{"compound": "O4SiTi", "space_group": "P2_1/c, no. 14", "method": "PBEsol", "harmonic mean of the directional hole effective masses [mₑ]": 1.692}
{"compound": "CoNi3Sn8", "space_group": "P4/mmm", "method": "SevenNet-l3i5 (machine-learned potential)", "bulk modulus K [GPa]": 79}
{"compound": "AuMn2NiSb2", "space_group": "R3m, no. 160", "method": "PBEsol", "net magnetic moment μ [μ_B/atom]": 1.48}
{"compound": "GaInO6Sc2", "space_group": "R3, no. 146", "method": "r2SCAN", "CBM effective mass [mₑ]": 0.43}
{"compound": "GeO8Si3", "space_group": "C2, no. 5", "system": "-2.25% (001) biaxial strain, out-of-plane dimension fixed", "method": "PBE", "CBM effective mass [mₑ]": 0.61}
{"compound": "OsPTi", "space_group": "P-62m, no. 189", "method": "PBEsol", "volume per atom [Å³ per atom]": 13.7}
{"compound": "SnSiO4", "space_group": "P-3m1", "method": "LDA", "remark": "doubtful", "harmonic mean of the directional hole effective masses [mₑ]": 2.356}
{"compound": "NdZn2Si2", "space_group": "I4/mmm", "system": "at 2 GPa", "method": "PBEsol", "net magnetic moment μ [μ_B/atom]": 0.71}
{"compound": "Ti2NbMoC4", "space_group": "P2/m", "method": "r2SCAN", "density of states within about 0.2 eV of the Fermi energy [states/eV per atom]": 0.361}
{"compound": "InScO3", "space_group": "P3m1", "method": "PBEsol", "a [angstrom]": 3.371, "unit-cell edge length c [angstrom]": 5.949, "theoretical density [g/cm³]": 5.892, "average nearest-neighbor distance [angstrom]": 2.115}
{"compound": "FeSi-type RuSi", "method": "GW (G₀W₀@PBE)", "remark": "doubtful: the step to a band edge, which was taken from another method's bands, may not hold here", "calculated bandgap energy [eV]": 0.32, "observed": "band gap = 0.26 eV (electrical transport)"}
{"compound": "LiNbO2", "space_group": "P63/mmc", "system": "+1% biaxial strain in the (11-20) plane", "method": "r2SCAN", "calculated bandgap energy [eV]": 1.76}